Computed values

Within r2SCAN, MgCd4Se2Te3 [Cm, monoclinic] is found to have a mean electron mass of 0.12 m_e.

Sn substituting for Fe (next to 4 Fe and 4 Ge) in Fe3Ge [Fm-3m] (1 in 24) was studied in PBEsol, where its density of states within about 0.4 eV of the Fermi level equals 0.857 states/eV per atom, its spin polarisation near the Fermi level equals -10.12 %, its net spin moment of the cell equals 41.91 μB and its largest spin moment on one atom equals 2.558 μB.

Within HSE06, Ag replacing Rh in TaNbMoRh [F-43m, cubic] (sublattice concentration 1/8) is found to have a density of states within about 0.4 eV of the Fermi level of 0.648 states/eV per atom.

Ta2WV3C6 [C2/m, monoclinic] was studied in PBEsol, where its density of states within about 0.4 eV of the Fermi level equals 0.463 states/eV per atom.

Within r2SCAN+SOC, a (100)-oriented surface of ScRhAu2 [I4/mmm, tetragonal] (film thickness 9.7 Å) is found to have a density of states within about 0.2 eV of the Fermi level of 0.523 states/eV per atom.

Within r2SCAN, a neutral Cd vacancy in cubic CsCdCl3 [Pm-3m] (40-atom cell, from the pure elements) is found to have a defect formation energy of 5.58 eV.

YLuSc2O6 [R3] was studied in r2SCAN, where its theoretical widest gap near the Fermi level equals 5.078 eV and its theoretical gap between filled and empty levels equals 5.078 eV.

ScIn5Sb2Te4 [P1] was studied in r2SCAN, where its density equals 6.433 g/cm³, its mean distance to the nearest neighbour equals 2.997 Å, its lattice constant a equals 7.565 Å, its lattice constant b equals 7.571 Å, its lattice constant c equals 7.587 Å and its mean distance from Sc to its 6 nearest neighbours equals 2.993 Å.

HfNb2Sb [Cmcm, orthorhombic] was studied in MS0, where its energy of formation equals -0.34 eV/atom.

Vanadium replacing Sc (site 1 of 2) in Sc3Te4 [Cmmm, orthorhombic] (sublattice concentration 1/12) was studied in PBEsol, where its substitution energy equals 2.57 eV.

Within r2SCAN-L, As replacing Se (next to 1 Nb and 2 Ti) in a sheet of Nb2TiSe6 (sublattice concentration 1/18) is found to have a density of states within about 0.4 eV of the Fermi level of 0.493 states/eV per atom.

Within HSE12s, Sn replacing As in ordered Sc5Sb1.5As1.5 [P-62m, hexagonal] (sublattice concentration 1/6) is found to have a density of states within about 0.4 eV of the Fermi level of 0.614 states/eV per atom.

A (010)-oriented surface of WRuCu2Al6 [Amm2, orthorhombic] (film thickness 6.4 Å) was studied in r2SCAN+SOC (remark: doubtful), where its density of states within about 0.2 eV of the Fermi level equals 0.426 states/eV per atom.

A (010) film of GaAl2N3 (about 14 Å thick ({110} on the underlying cubic axes), with B for the outermost Al) was studied in HSE06, where its theoretical smallest direct gap equals 3.281 eV.

Within r2SCAN, a neutral Ag-on-Sc antisite in ScPdAuAg [I-4m2, tetragonal] (32-atom host supercell) is found to have a density of states within about 0.4 eV of the Fermi level of 0.400 states/eV per atom.

Within PET-OMAD-S (machine-learned potential), Pd2Au4InSn7 [P1] is found to have an elastic Debye temperature of 157.6 K.

Within r2SCAN, Ni4Cu3Al [I4/mmm] is found to have an energy of formation of -0.15 eV/atom.

Within HSE06, Cl substituting for Te (site 1 of 2) in La4AsTe3 [I4/mmm] (16.7% Cl) is found to have a density of states within about 0.4 eV of the Fermi level of 0.452 states/eV per atom.

R-Nb2O5 [C2/m] was studied in HSE06, where its volume equals 13.9 Å³/atom. Measurements on Nb2O5 (C2/m) find a volume of 14.64 Å³/atom (diffraction).

CdZn2Te3 [Cmc21, orthorhombic] was studied in HSE06, where its theoretical smallest direct gap equals 1.928 eV and its hole mass (harmonic mean over directions) equals 0.282 m_e.

Neutral interstitial O in TaNi6Ga [P-6m2, hexagonal] (24-atom supercell, elemental reference states) was studied in HSE06 (remark: doubtful: it includes the strain energy of another functional's geometry), where its defect formation energy equals -0.32 eV.

Ni3Sn-type Ti3In was studied in HSE06, where its density of states within about 0.4 eV of the Fermi level equals 0.699 states/eV per atom.

H replacing O (next to 1 Ru) in layered perovskite Sr2RuO4 (sublattice concentration 1/20) was studied in r2SCAN (remark: doubtful: the average over energy may be far from the value at the Fermi level itself, and can even change the other way), where its density of states within about 0.4 eV of the Fermi level equals 0.466 states/eV per atom.

Within HSE06, the (100) surface of TaMo [C2/m] (7.9 Å film) is found to have a work function of 3.85 eV.